First-principles data

Within HSE06, Rb2AgSbO4 in P4/mmm is found to have a calculated band gap of 1.29 eV.

NaNbMo₂S₆ in No. 147 was studied in HSE06, where its calculated Eg^dir equals 1.03 eV and its calculated band-gap energy (incl. SOC) equals 1.02 eV.

Within r2SCAN, a single copper impurity atom in Co₂₈Ni in No. 217 is found to have a solution enthalpy ΔH_sol of copper of 0.20 eV, a solution enthalpy ΔH_sol of Cu at the solid solubility limit of 0.20 eV, a ΔV_rel(Cu) of 1.1 Å³ and a ΔH_sol(saturation) − ΔH_sol(elemental reference) of 0.00 eV.

Co11Ga in P-3m1 was studied in r2SCAN, where its magnetic moment equals 1.59 μ_B/atom.

Within r2SCAN, a (1 0 0)-oriented EuPt₂Si₂ surface in No. 139 is found to have a surface energy γ of 1.11 J/m^2.

a (0 0 1)-oriented Ca₃(PO₄)₂ surface in No. 2 was studied in r2SCAN, where its ionization energy equals 7.03 eV.

The (110) surface of La2Ni2Ga in Immm (no spin) was studied in r2SCAN, where its surface energy γ equals 0.91 J/m^2.

Within r2SCAN, Sc₄Hg₂C₃ in No. 164 (spin polarization neglected) is found to have a cell volume per atom of 16.5 Å^3/atom.

Within r2SCAN, a (0001)-oriented Pt₇IrO₁₅F surface in No. 145 is found to have a surface energy γ of 1.33 J/m^2.

Within HSE06, beta-Zr₂N₂S is found to have a cell volume per atom of 14.4 Å^3/atom. Experiment gives it a volume of 14.47 Å³/atom (diffraction).

Cu2AuAl3O6 in P-3m1 was studied in r2SCAN, where its calculated band gap equals 1.49 eV.

Ni3Sb2Se in Cmcm was studied in r2SCAN+rVV10, where its shear modulus G equals 50 GPa and its Young's modulus E equals 133 GPa.

Within r2SCAN, V₃Pd₂₂In₇ in No. 69 is found to have a magnetic moment of 0.00 μ_B/atom.

Within r2SCAN, La2O3 in P63mc is found to have a cell volume per atom of 16.5 Å^3/atom. As measured, La2O3 (Ia-3) has a volume of 18.62 Å³/atom (diffraction).

Mg₃Pt₆Ga₂Bi in No. 139 was studied in r2SCAN, where its crystallographic density Dx equals 13.16 g/cm3, its E_coh per atom equals 4.66 eV/atom and its D(EF) equals 0.243 per eV per atom.

Within r2SCAN, MnN in No. 194 is found to have an E_form of -0.58 eV/atom.

YAlO₃ in No. 206 (site: Y1) was studied in r2SCAN+U, at the ground state's structure, where its estimated depth of the Ce³⁺ 5d level below the conduction band edge equals 0.73 eV.

Cr₄Nb₉S₁₆ in No. 5 was studied in r2SCAN (remark: the magnetic order is undecided), where its magnetic moment equals 0.00 μ_B/atom.

Within r2SCAN, interstitial He in Lu2YSiC in Cmcm (remark: in a cell of 20 atoms) is found to have an E_bind (single He interstitial) of -1.38 eV and a partial atomic volume of a single added He atom of 1.3 Å³.

Within r2SCAN, CmGa15As16 in I-43m (remark: the magnetic order is undecided) is found to have a maximum on-site magnetic moment of 6.73 μB, a volume magnetization μ0M of 0.11 T and a lowest energy among non-FM spin configurations, referenced to FM of 0.0 meV per magnetic atom.

Cs₂SiAs₂ in No. 132 was studied in HSEsol, where its magnetic moment equals 0.00 μ_B/atom.

Within r2SCAN+rVV10, Mo₂SbAs₃Te₄ in No. 156 is found to have an E_form of -0.15 eV/atom.

a (0 1 1)-oriented YZrCu₂ surface in No. 38 was studied in PBEsol, where its surface energy γ equals 1.51 J/m^2.

Tl2Si2O5 in Fm-3m was studied in HSE06, where its calculated band gap equals 4.03 eV.